Simulation summary

## SrBaRhO4 in #107, -2.4% biaxial strain in the (001) plane
PET-OMat-S (machine-learned potential) results
volume: 14.5 Å³ per atom

## TiPtSSe3 in #156
r2SCAN+D3(BJ) results
volume: 21.3 Å³ per atom

## LiNbSe3 in #167, at 16 GPa
PET-OMAD-S (machine-learned potential) results
volume: 18.2 Å³ per atom

## NbWMoSi6 in #42, -1.2% biaxial strain in the (001) plane
DFT (PBEsol) results
volume: 13.4 Å³ per atom

## IrCoSi2 in Pmc21
MACE-MPA-0 (machine-learned potential) results
volume: 13.0 Å³ per atom

## MnCo4Ni3 in #115
SevenNet-l3i5 (machine-learned potential) results
volume: 11.1 Å³ per atom

## Zr3Si3N8 in #5
DFT (r2SCAN) results
volume: 11.9 Å³ per atom

## InAl2Sb2As in Imm2
DFT (LDA) results
volume: 27.8 Å³ per atom

## Sc3GaC in #221
PET-OMAD-S (machine-learned potential) results
volume: 17.4 Å³ per atom

## NiAs-type manganese antimonide
DFT (r2SCAN) results
volume: 21.6 Å³ per atom
measured: volume = 21.57 Å³/atom (diffraction)

## Zn2SnGeN4 in #7, +1.5% uniaxial strain along [001]
PET-MAD-S 1.6 (machine-learned potential) results
volume: 12.5 Å³ per atom

## PdNiGe in #129, +1.5% biaxial strain in the (001) plane
DFT (PBEsol) results
volume: 13.5 Å³ per atom

## Si5Ge3 in #215, -1.2% biaxial strain in the (111) plane
GFN1-xTB (tight binding) results
volume: 22.5 Å³ per atom

## Li6MgO4 in P63mc
MACE-MPA-0 (machine-learned potential) results
volume: 9.4 Å³ per atom

## cubic cadmium telluride
DFT (r2SCAN) results
volume: 35.3 Å³ per atom
measured: volume = 34.01 Å³/atom (diffraction)

## HfZr2O6 in #5, -3% uniaxial strain along [001]
PET-OMAD-S (machine-learned potential) results
volume: 24.6 Å³ per atom

## ZrTiSi2 in #47, at 8 GPa
PET-OMat-S (machine-learned potential) results
volume: 15.4 Å³ per atom

## niobium mononitride (NbN) in #109
AM05 results
volume: 10.7 Å³ per atom
measured: NbN (Fm-3m): volume = 10.52 Å³/atom (diffraction)

## Sn4Se5S3 in #8, +0.5% uniaxial strain along [100]
DFT (PBE) results
volume: 26.8 Å³ per atom

## YScGa2O6 in #14, -3% biaxial strain in the (001) plane
DFT (PBEsol) results
volume: 11.4 Å³ per atom

## cubic tungsten(VI) oxide
DFT (PBE) results
volume: 13.8 Å³ per atom
measured: WO3 (P21/c): volume = 13.22 Å³/atom (diffraction)

## Ti2MoGeSi5 in Cm
PET-OMat-S (machine-learned potential) results
volume: 14.4 Å³ per atom

## Ga3AlO6 in #8, +3% uniaxial strain along [001]
DFT (PBEsol) results
volume: 10.4 Å³ per atom

## Al4PSb3 in #65
PET-OMat-S (machine-learned potential) results
remark: doubtful: it relaxed to a cell whose proportions differ from the given one's by over 8%
volume: 20.7 Å³ per atom

## Ga2AlPAs2 in #44, +1.2% uniaxial strain along [001]
GFN1-xTB (tight binding) results
volume: 22.8 Å³ per atom

## MoSSe in #187
optB88-vdW results
volume: 19.9 Å³ per atom

## IrNi3 in #166
SevenNet-0 (machine-learned potential) results
volume: 12.1 Å³ per atom

## Zr3Ti5Si8 in #25, at 2 GPa
DFT (r2SCAN) results
volume: 15.8 Å³ per atom

## SrBaPb2S6 in #121
DFT (LDA) results
volume: 27.3 Å³ per atom

## SiGe in #119
DFT (PBEsol) results
volume: 21.5 Å³ per atom

## IrNiGeSi in #26, -0.5% uniaxial strain along [010]
PET-OMAD-S (machine-learned potential) results
volume: 13.7 Å³ per atom

## Ge5C in #189, +1% biaxial strain in the (0001) plane
PET-MAD-S 1.6 (machine-learned potential) results
volume: 18.9 Å³ per atom